Simulation summary

At the MACE-MPA-0 (machine-learned potential) level, Mn2Fe3 (#12) shows a B_0 of 95 GPa. Experimentally, Mn2Fe3 (alloy, Fm-3m) has a bulk modulus of 123 GPa (293 K, ultrasonic pulse-echo overlap). At the SevenNet-l3i5 (machine-learned potential) level, MgZn2HgTe4 (#121) shows a B_0 of 39 GPa. At the PBEsol level, In2AlGaO6 (#146) shows a B_0 of 179 GPa. At the RPBE level, L12-ordered AgAu3 shows a B_0 of 100 GPa. According to PET-OMAD-S+D3(BJ) (machine-learned potential), BiSbSeTe2 (#160) has a B_0 of 46 GPa. At the MEAM (force field) level, Co3Pd (#44) shows a B_0 of 275 GPa. At the PET-OMAD-S+D3(BJ) (machine-learned potential) level, MgHgI4 (P21/m) shows a B_0 of 18 GPa. At the SevenNet-0 (machine-learned potential) level, W2MoCrC4 (Pmm2) shows a B_0 of 317 GPa.